DFT-HSE06 gives PtS (platinous sulfide) (P42/m, tetragonal) a calculated minimum direct band gap of 1.36 eV. As measured, PtS (tetragonal, B17, P42/mmc) has an optical gap of 0.8 eV (polycrystal).
DFT-r2SCAN predicts that Ag8InAl6TcF32 (P-1) (remark: the magnetic order is undecided) has a highest magnetic moment on any atom of 1.14 μB, a magnetic polarization J of 0.04 T and a ferromagnetic stabilization energy relative to the lowest competing magnetic order of 0.0 meV per magnetic atom.
DFT-r2SCAN predicts that Na12Nb4O15(O2) (P1) has a separation between the STH level and the top of the valence band of 2.70 eV and a hole self-trapping energy of 1.33 eV.
DFT-r2SCAN predicts that TlGd4Al3Ta2O16 (P21/c) (remark: the magnetic order is undecided) has a highest magnetic moment on any atom of 6.87 μB, a magnetic polarization J of 0.00 T and a ferromagnetic stabilization energy relative to the lowest competing magnetic order of -2 meV per magnetic atom.
DFT-r2SCAN predicts that ReC12As3N12F32 (P1, triclinic) (remark: the magnetic order is undecided) has a net spin moment of 0.03 μB per atom.
DFT-r2SCAN gives ZnTa2O6 (R3) (temperature: 300) a lattice contribution to the c-axis thermal conductivity at 300 K from Boltzmann transport theory at the r2SCAN level of 3.37 W/(m K).
DFT-r2SCAN predicts that ZrAs2 (Pnma) has a calculated density of 6.95 g/cm^3, an energy above the convex hull of competing phases of -71 meV per atom, a cohesive energy of 4.77 eV/atom and a N(E_F) of 0.12 per eV per atom.
DFT-r2SCAN predicts that the (112) surface of V4O7 (P-1) has a γ_surf of 0.99 J/m^2.
DFT-r2SCAN predicts that Ti4Nb2InB10S2 (P-6m2, hexagonal) has a net spin moment of 0.00 μB per atom.
DFT-r2SCAN predicts that SrHf(AsO4)2 (C2/m, monoclinic) has a mean atomic volume of 14.8 A^3/atom.
DFT-HSE06 predicts that eringaite (calcium scandium silicate) has a calculated E_g of 6.04 eV.
r²SCAN+U gives Cu(NO3)2 (copper dinitrate) (I41/a, tetragonal) a mean atomic volume of 17.0 A^3/atom. As measured, Cu(NO3)2 (Pmn21) has a volume of 12.92 Å³/atom (diffraction).
DFT-r2SCAN gives CeFeGe2 (P-1, triclinic) a highest magnetic moment on any atom of 2.28 μB, a magnetic polarization J of 0.00 T and an absolute value of the spin polarization at E_F of 0.00 %.
r²SCAN+rVV10 gives the (21-31) surface of K6PdI4 (R-3c) a γ_surf of 0.21 J/m^2.
DFT-HSE06 gives Sn7Nb12O44 (P-1, triclinic) a calculated minimum direct band gap of 4.25 eV.
DFT-r2SCAN predicts that Ni3Cu2Al5 (P4/mmm) (slab: large) has a meta-GGA (r2SCAN) adsorption energy for *H of -0.46 eV, a CH3 adsorption energy (r2SCAN) of 0.78 eV and a difference in adsorption energy (H minus CH3) at the r2SCAN level of -1.24 eV.